| formula | symmetry | case | method | remark | result | measured |
|---|---|---|---|---|---|---|
| Hf5RhSb2 | No. 140 | - | LDA | - | formation energy from the elements -0.59 eV atom⁻¹ | - |
| Ag18FeN6Se5O18 | No. 143 | - | r2SCAN | - | modulus of elasticity in shear 11 GPa; tensile modulus 32 GPa | - |
| K2Cd(SeO4)2·2H2O | No. 2 | - | r2SCAN | - | formation energy from the elements -1.24 eV atom⁻¹ | - |
| Ti(CO3)2 | No. 205 | - | r²SCAN+rVV10 | - | calculated density 2.66 g/cc; energy relative to competing phases 38 meV atom⁻¹; energy of cohesion 6.17 eV atom⁻¹ | - |
| (100) Hf5Zr5Ga6 surface | No. 38 | - | r2SCAN | - | energy of fluorine adsorption with the regularized-restored SCAN (r²SCAN) functional -3.023 eV | - |
| Ca4AsI5 | No. 12 | - | HSE06 | - | calculated minimum direct energy gap 2.86 eV; calculated E_g^SOC 2.78 eV; calculated density 3.87 g/cc; energy relative to competing phases 9 meV atom⁻¹ | - |
| orthorhombic SrSnO3 | No. 62 | neutral point defect V_O | r2SCAN | - | total magnetic moment change ΔM upon vacancy formation 0.00 μB | - |
| ferberite (FeWO4) | - | - | r²SCAN+rVV10 | - | maximum local magnetic moment 3.40 μB; saturation magnetisation μ_0M_s 0.00 T; magnetic energy difference ΔE = E_other − E_FM (lowest-energy other order) -8 meV per magnetic atom | ordered moment = 4.75 μB (for Fe, 30 K, neutron powder diffraction) |
| Ba3AlO5 | No. 62 | - | r2SCAN | - | calculated density 5.58 g/cc; energy relative to competing phases 46 meV atom⁻¹; energy of cohesion 5.51 eV atom⁻¹ | - |
| KErBr4 | No. 13 | - | r²SCAN+rVV10 | 4f levels left out | calculated minimum direct energy gap 4.72 eV | - |
| pyroxene SrCoGe2O6 | - | - | r²SCAN+U | - | calculated density 5.11 g/cc; energy relative to competing phases -5 meV atom⁻¹ | - |
| Rb3InBi2 | Ibam | interstitial H | r²SCAN+rVV10, against HSE06's band edges | - | depth ΔE of the deepest defect level from the closer of E_c and E_v 0.05 eV; donor ionisation energy (E_C − E_D) 0.05 eV; acceptor ionisation energy (E_A − E_V) 0.58 eV; defect formation energy of interstitial hydrogen in the +1 charge state for E_F at the top of the valence band 0.79 eV | - |
| (10-11) Fe6AlGe surface | No. 166 | - | r2SCAN | - | work function Φ 4.24 eV | - |
| CoZr6Cl15 | No. 229 | - | r²SCAN+rVV10 | - | mean atomic volume 24.0 Å3/atom | - |
| Cd2ZnSe3 | No. 44 | point defect Pd_i | the study of a defect in DD-RSH-CAM (with r²SCAN+rVV10's lattice and size correction) | - | depth of the defect donor level below the conduction band edge (DD-RSH-CAM functional) 1.11 eV; deepest defect level from the nearest band edge (DD-RSH-CAM) 1.11 eV | - |
| (010) Bi2Si2O7 surface | No. 14 | - | r2SCAN | - | E_surf 0.62 J/m2 | - |